{"formula": "ZrP2S6", "sg": "#84", "case": "at T = 300 K", "xc": "r2SCAN meta-GGA", "phonon thermal conductivity [W/mK]": 1.9, "isotope-pure lattice thermal conductivity (LTC) [W/mK]": 1.9, "lattice thermal conductivity including grain-boundary scattering (100 nm grains) [W/mK]": 1.3, "lattice contribution to the thermal diffusivity [mm²/s]": 1.3, "volumetric heat capacity at constant volume [MJ/(m³ K)]": 1.42, "heat-capacity-weighted anharmonic linewidth-to-frequency ratio in percent": 2.4}
{"formula": "Ruddlesden-Popper Ba2ZrO4", "case": "at T = 300 K", "xc": "r2SCAN meta-GGA", "lattice thermal conductivity κL in the a direction [W/mK]": 4.0, "lattice thermal conductivity along the b axis [W/mK]": 4.0, "κL along c [W/mK]": 3.1}
{"formula": "thortveitite-type Yb2Si2O7", "case": "at T = 300 K", "xc": "r2SCAN meta-GGA", "phonon thermal conductivity [W/mK]": 7.8, "isotope-pure lattice thermal conductivity (LTC) [W/mK]": 7.9, "lattice thermal conductivity including grain-boundary scattering (100 nm grains) [W/mK]": 4.7, "lattice contribution to the thermal diffusivity [mm²/s]": 3.5, "volumetric heat capacity at constant volume [MJ/(m³ K)]": 2.26, "heat-capacity-weighted anharmonic linewidth-to-frequency ratio in percent": 1.9, "measured": "thermal conductivity 5.5 W/(m K) (polycrystal, 295 K, steady-state thermoreflectance)"}
{"formula": "Mg2ZrO4", "sg": "C2/m", "case": "at 600 K", "xc": "r2SCAN meta-GGA", "phonon thermal conductivity [W/mK]": 6.1, "isotope-pure lattice thermal conductivity (LTC) [W/mK]": 6.1, "lattice thermal conductivity including grain-boundary scattering (100 nm grains) [W/mK]": 4.2, "lattice contribution to the thermal diffusivity [mm²/s]": 2.0, "volumetric heat capacity at constant volume [MJ/(m³ K)]": 2.96, "heat-capacity-weighted anharmonic linewidth-to-frequency ratio in percent": 5.0}
{"formula": "PbAs2O6", "sg": "P-31m", "case": "at 600 K", "xc": "r2SCAN meta-GGA", "phonon thermal conductivity [W/mK]": 4.1, "isotope-pure lattice thermal conductivity (LTC) [W/mK]": 4.1, "lattice thermal conductivity including grain-boundary scattering (100 nm grains) [W/mK]": 3.5, "lattice contribution to the thermal diffusivity [mm²/s]": 1.4, "volumetric heat capacity at constant volume [MJ/(m³ K)]": 2.96, "heat-capacity-weighted anharmonic linewidth-to-frequency ratio in percent": 2.9}
{"formula": "CaMgSe2", "sg": "R-3m", "case": "at 300 K", "xc": "r2SCAN meta-GGA", "lattice thermal conductivity κL in the a direction [W/mK]": 5.3, "lattice thermal conductivity along the b axis [W/mK]": 5.3, "κL along c [W/mK]": 6.4}
{"formula": "CaFe2(P2O7)2", "sg": "#2", "case": "at T = 600 K", "xc": "r2SCAN+U", "phonon thermal conductivity [W/mK]": 1.7, "isotope-pure lattice thermal conductivity (LTC) [W/mK]": 1.7, "lattice thermal conductivity including grain-boundary scattering (100 nm grains) [W/mK]": 1.6, "lattice contribution to the thermal diffusivity [mm²/s]": 0.57, "volumetric heat capacity at constant volume [MJ/(m³ K)]": 2.96, "heat-capacity-weighted anharmonic linewidth-to-frequency ratio in percent": 6.4}
{"formula": "BiSeI", "sg": "#62", "case": "at T = 600 K", "xc": "r2SCAN+rVV10", "lattice thermal conductivity along the b axis [W/mK]": 1.0}
{"formula": "2H-CuInO2", "sg": "#194", "case": "at T = 300 K", "xc": "r2SCAN meta-GGA", "lattice thermal conductivity κL in the a direction [W/mK]": 25, "lattice thermal conductivity along the b axis [W/mK]": 25, "κL along c [W/mK]": 41}
{"formula": "LiSr3Be3(BO3)3F4", "sg": "#160", "case": "at T = 300 K", "xc": "r2SCAN meta-GGA", "phonon thermal conductivity [W/mK]": 1.8, "isotope-pure lattice thermal conductivity (LTC) [W/mK]": 1.8, "lattice thermal conductivity including grain-boundary scattering (100 nm grains) [W/mK]": 1.6, "lattice contribution to the thermal diffusivity [mm²/s]": 0.75, "volumetric heat capacity at constant volume [MJ/(m³ K)]": 2.36, "heat-capacity-weighted anharmonic linewidth-to-frequency ratio in percent": 2.8}
{"formula": "CsPdTe", "sg": "C2/m", "case": "at 300 K", "xc": "r2SCAN+rVV10", "remark": "metallic, and in good metals electrons carry most of the heat; the lattice part leaves out scattering by electrons, so may be too high", "lattice thermal conductivity κL in the a direction [W/mK]": 0.49, "lattice thermal conductivity along the b axis [W/mK]": 1.5, "κL along c [W/mK]": 0.48}
{"formula": "Nd3Si2O8Cl", "sg": "#15", "case": "at T = 600 K", "xc": "r2SCAN meta-GGA", "lattice thermal conductivity κL in the a direction [W/mK]": 1.0, "lattice thermal conductivity along the b axis [W/mK]": 1.1, "κL along c [W/mK]": 1.4}
{"formula": "Ti5Sn3", "sg": "#193", "case": "at T = 600 K", "xc": "r2SCAN meta-GGA", "remark": "metallic, and in good metals electrons carry most of the heat; the lattice part leaves out scattering by electrons, so may be too high", "lattice thermal conductivity κL in the a direction [W/mK]": 2.3, "lattice thermal conductivity along the b axis [W/mK]": 2.3, "κL along c [W/mK]": 4.3}
{"formula": "Zn2GaTaN4", "sg": "#31", "case": "at T = 300 K", "xc": "r2SCAN meta-GGA", "phonon thermal conductivity [W/mK]": 40, "isotope-pure lattice thermal conductivity (LTC) [W/mK]": 42, "lattice thermal conductivity including grain-boundary scattering (100 nm grains) [W/mK]": 14, "lattice contribution to the thermal diffusivity [mm²/s]": 16, "volumetric heat capacity at constant volume [MJ/(m³ K)]": 2.52, "heat-capacity-weighted anharmonic linewidth-to-frequency ratio in percent": 0.53}
{"formula": "La2NiSnO6", "sg": "#14", "case": "at T = 600 K", "xc": "r2SCAN+U", "lattice thermal conductivity κL in the a direction [W/mK]": 2.6, "lattice thermal conductivity along the b axis [W/mK]": 2.2, "κL along c [W/mK]": 2.5}
{"formula": "Hf2RuPdSb2", "sg": "#122", "case": "at T = 600 K", "xc": "r2SCAN meta-GGA", "lattice thermal conductivity κL in the a direction [W/mK]": 6.0, "lattice thermal conductivity along the b axis [W/mK]": 6.0, "κL along c [W/mK]": 6.0}
{"formula": "PbCuAsO4", "sg": "P-1", "case": "at 300 K", "xc": "r2SCAN meta-GGA", "phonon thermal conductivity [W/mK]": 1.7, "isotope-pure lattice thermal conductivity (LTC) [W/mK]": 1.7, "lattice thermal conductivity including grain-boundary scattering (100 nm grains) [W/mK]": 1.3, "lattice contribution to the thermal diffusivity [mm²/s]": 0.81, "volumetric heat capacity at constant volume [MJ/(m³ K)]": 2.10, "heat-capacity-weighted anharmonic linewidth-to-frequency ratio in percent": 2.7}
{"formula": "MnGaAlSe4", "sg": "I-4", "case": "at 600 K", "xc": "r2SCAN+rVV10", "phonon thermal conductivity [W/mK]": 3.1, "isotope-pure lattice thermal conductivity (LTC) [W/mK]": 3.1, "lattice thermal conductivity including grain-boundary scattering (100 nm grains) [W/mK]": 2.1, "lattice contribution to the thermal diffusivity [mm²/s]": 1.9, "volumetric heat capacity at constant volume [MJ/(m³ K)]": 1.65, "heat-capacity-weighted anharmonic linewidth-to-frequency ratio in percent": 2.3}
{"formula": "La4Co3MnO12", "sg": "#2", "case": "at T = 600 K", "xc": "r2SCAN+U", "phonon thermal conductivity [W/mK]": 2.3, "isotope-pure lattice thermal conductivity (LTC) [W/mK]": 2.3, "lattice thermal conductivity including grain-boundary scattering (100 nm grains) [W/mK]": 2.0, "lattice contribution to the thermal diffusivity [mm²/s]": 0.68, "volumetric heat capacity at constant volume [MJ/(m³ K)]": 3.34, "heat-capacity-weighted anharmonic linewidth-to-frequency ratio in percent": 5.8}
{"formula": "tokyoite (Ba2MnV2O8(OH))", "case": "at T = 300 K", "xc": "r2SCAN+U", "lattice thermal conductivity κL in the a direction [W/mK]": 1.2, "lattice thermal conductivity along the b axis [W/mK]": 1.6, "κL along c [W/mK]": 1.5}
{"formula": "BaCoNb2O8", "sg": "#2", "case": "at T = 300 K", "xc": "r2SCAN+U", "phonon thermal conductivity [W/mK]": 1.7, "isotope-pure lattice thermal conductivity (LTC) [W/mK]": 1.7, "lattice thermal conductivity including grain-boundary scattering (100 nm grains) [W/mK]": 1.5, "lattice contribution to the thermal diffusivity [mm²/s]": 0.80, "volumetric heat capacity at constant volume [MJ/(m³ K)]": 2.13, "heat-capacity-weighted anharmonic linewidth-to-frequency ratio in percent": 3.5}
{"formula": "SrGa2Si2O8", "sg": "#15", "case": "at T = 300 K", "xc": "r2SCAN meta-GGA", "lattice thermal conductivity κL in the a direction [W/mK]": 1.2, "lattice thermal conductivity along the b axis [W/mK]": 1.0, "κL along c [W/mK]": 1.0}
{"formula": "Ga4V2O9", "sg": "#165", "case": "at T = 300 K", "xc": "r2SCAN+U", "lattice thermal conductivity κL in the a direction [W/mK]": 4.8, "lattice thermal conductivity along the b axis [W/mK]": 4.8, "κL along c [W/mK]": 7.8}
{"formula": "Co2(TeO3)Cl2", "sg": "#11", "case": "at T = 300 K", "xc": "r2SCAN+U+rVV10", "lattice thermal conductivity κL in the a direction [W/mK]": 3.4, "lattice thermal conductivity along the b axis [W/mK]": 3.5, "κL along c [W/mK]": 1.4}